Calculated properties

## TiS2 (space group P-3m1), sheet, 2 layers
r2SCAN+rVV10 results
calculated band gap: 0.00 eV
expt.: TiS2 (P-3m1): band gap 1.0 eV (film, 1 layer, ARPES)

## SbGaSe2Te (space group C2/m)
LDA results
calculated band gap: 0.00 eV

## ordered Hg0.4Zn0.6Te0.4S0.2Se0.4 (space group Cm)
PBE0 results
calculated band gap: 0.64 eV

## (110)-oriented Na2BrF surface (space group P4/mmm), 11.2 Å film
HSE06@PBE results
calculated band gap: 6.08 eV

## (010)-oriented ZrTiNbN3 surface (space group Imm2), 8.8 Å film
r²SCAN results
calculated band gap: 0.00 eV

## Na4Pd3AuPb4 (space group C222)
GGA-PBE results
calculated band gap: 0.00 eV

## (111)-oriented cesium hexachlorogermanate surface (space group Fm-3m), 17.7 Å film
HSE results
calculated band gap: 3.63 eV

## ZnInAlO4 (space group R3m), (11-20) surface, 8.2 Å film
HSE results
calculated band gap: 3.16 eV